Computed values

PtSe [P42/mmc] was studied in MACE-MPA-0 (machine-learned potential) (remark: without LO-TO splitting), where its highest phonon wavenumber at q = 0 (without LO–TO splitting) equals 238 cm⁻¹.

MgCd2SeTe2 [#8] (+1.5% strain applied along the [010] axis) was studied in DFT (PBEsol) (remark: without LO-TO splitting), where its highest phonon wavenumber at q = 0 (without LO–TO splitting) equals 277 cm⁻¹.

Experiment gives CdO (rocksalt, Fm-3m) a highest zone-centre phonon of 262 cm⁻¹ (infrared measurements). wurtzite CdO [#186] was studied in DFT (PBE) (remark: without LO-TO splitting), where its highest phonon wavenumber at q = 0 (without LO–TO splitting) equals 422 cm⁻¹.

CuAu-I-type GaSb0.5As0.5 ((100)-plane biaxial strain: +1.6%, cell clamped out of plane) was studied in optB88-vdW (remark: without LO-TO splitting), where its highest phonon wavenumber at q = 0 (without LO–TO splitting) equals 227 cm⁻¹.

When InAs (F-43m) is measured, the highest zone-centre phonon is 216.3 cm⁻¹ (Raman line scan). Within PET-OMat-S (machine-learned potential), zinc-blende InAs (remark: without LO-TO splitting) is found to have a highest phonon wavenumber at q = 0 (without LO–TO splitting) of 199 cm⁻¹.

Within PBE+D3(BJ), 1T-PtSe2 ((0001)-plane biaxial strain: +2.4%, cell clamped out of plane) (remark: without LO-TO splitting) is found to have a highest phonon wavenumber at q = 0 (without LO–TO splitting) of 209 cm⁻¹.

Within MACE-MPA-0 (machine-learned potential), TlYGe2N4 [#82] (remark: without LO-TO splitting) is found to have a highest phonon wavenumber at q = 0 (without LO–TO splitting) of 692 cm⁻¹.

Within MACE-MPA-0 (machine-learned potential), PbCaFeNbO6 [F-43m] (remark: without LO-TO splitting) is found to have a highest phonon wavenumber at q = 0 (without LO–TO splitting) of 707 cm⁻¹.

Within DFT (PBE), AgP2 [#14] (under +3% shear between [001] and [010]) (remark: without LO-TO splitting) is found to have a highest phonon wavenumber at q = 0 (without LO–TO splitting) of 454 cm⁻¹.

Within SevenNet-l3i5 (machine-learned potential), Hf2CO [#166] (remark: without LO-TO splitting) is found to have a highest phonon wavenumber at q = 0 (without LO–TO splitting) of 620 cm⁻¹.

Ti4AlSi3 [#139] was studied in PET-MAD-S 1.6 (machine-learned potential) (remark: without LO-TO splitting), where its highest phonon wavenumber at q = 0 (without LO–TO splitting) equals 403 cm⁻¹.

Within DFT (PBEsol), InAlPAs [R3m] (remark: without LO-TO splitting) is found to have a highest phonon wavenumber at q = 0 (without LO–TO splitting) of 377 cm⁻¹.

Within PET-OMat-S (machine-learned potential), a nanosheet of TiS2 (remark: without LO-TO splitting) is found to have a highest phonon wavenumber at q = 0 (without LO–TO splitting) of 372 cm⁻¹.

Within PET-OMAD-S (machine-learned potential), ZrCd2 [#139] ((001) in-plane biaxial strain of -3%) (remark: without LO-TO splitting) is found to have a highest phonon wavenumber at q = 0 (without LO–TO splitting) of 174 cm⁻¹.

Within PET-OMAD-S (machine-learned potential), Cd4SSe2Te [#12] (remark: without LO-TO splitting) is found to have a highest phonon wavenumber at q = 0 (without LO–TO splitting) of 193 cm⁻¹.

ordered NaBa1.5Sr1.5 [#160] was studied in SevenNet-0 (machine-learned potential) (remark: without LO-TO splitting), where its highest phonon wavenumber at q = 0 (without LO–TO splitting) equals 97 cm⁻¹.